DFT results

magnesium silicon arsenide (MgSiAs₂) [Pna2₁, no. 33]
functional: PBE
mean atomic volume: 24 Å3/atom

In₂Ga₂As₃Sb [Amm2, no. 38]
functional: r²SCAN
mean atomic volume: 27 Å3/atom

AlCu [R-3m]
functional: EAM (force field)
mean atomic volume: 13 Å3/atom
experimental value: AlCu (C2/m): volume = 14.03 Å³/atom (diffraction)

WTeSe [Pm]
functional: PBE+D3(BJ)
mean atomic volume: 22 Å3/atom

ScAl₂GaO₆ [Cm, no. 8]
functional: MACE-MPA-0 (machine-learned potential)
mean atomic volume: 10 Å3/atom

TiO2(B) [C2/m]
functional: SevenNet-l3i5 (machine-learned potential)
mean atomic volume: 12 Å3/atom
experimental value: TiO2 (P42/mnm): volume = 10.41 Å³/atom (diffraction)

PtPdSi2 [Pmc21]
functional: PBE
mean atomic volume: 15 Å3/atom

K₄ZnP₂ [R-3m, no. 166]
functional: PBEsol
mean atomic volume: 33 Å3/atom
experimental value: volume = 34.53 Å³/atom (diffraction)

Au₃Cu [P4/mmm, no. 123]
functional: EAM (force field)
mean atomic volume: 15 Å3/atom
experimental value: Au3Cu (Pm-3m): volume = 15.76 Å³/atom (diffraction)

HfWO₄ [Cmmm, no. 65]
functional: SevenNet-l3i5 (machine-learned potential)
remark: doubtful: it relaxed to a cell whose proportions differ from the given one's by over 8%
mean atomic volume: 13 Å3/atom

HfZr2N4 [I-42d]
functional: PBE
mean atomic volume: 16 Å3/atom

CsKZnS₂O₆ [R3m, no. 160]
functional: PBEsol
mean atomic volume: 15 Å3/atom

BiSbNi₂ [P-6m2, no. 187]
functional: PBEsol
mean atomic volume: 18 Å3/atom

NaAg4Cl5 [P-1]
functional: MACE-MPA-0 (machine-learned potential)
mean atomic volume: 22 Å3/atom

Pt₄SiGe₃ [I4mm, no. 107]
functional: PBE
mean atomic volume: 16 Å3/atom

In₄SbAs₂P [P-42m, no. 111]
functional: LDA
mean atomic volume: 28 Å3/atom

Si₃Ge₅ [Amm2, no. 38]
functional: PBE
mean atomic volume: 22 Å3/atom

ZrTiW₁₂ [Cmmm, no. 65]
functional: PBEsol
mean atomic volume: 16 Å3/atom

rutile HfO2 [P42/mnm]
functional: CHGNet 0.3.0 (machine-learned potential)
mean atomic volume: 13 Å3/atom
experimental value: HfO2 (P21/c): volume = 11.53 Å³/atom (diffraction)

MnNbP₂ [P-3m1, no. 164]
functional: PBE
mean atomic volume: 14 Å3/atom

HfTiSi4 [F222]
functional: PBE
mean atomic volume: 15 Å3/atom

AgGaSeTe [Cc, no. 9]
functional: PET-OMAD-S (machine-learned potential)
mean atomic volume: 27 Å3/atom

HgZnS₂ [P6₃mc, no. 186]
functional: r²SCAN
mean atomic volume: 23 Å3/atom

GaB₂Al₃N₆ [P31m, no. 157]
functional: r²SCAN
mean atomic volume: 9 Å3/atom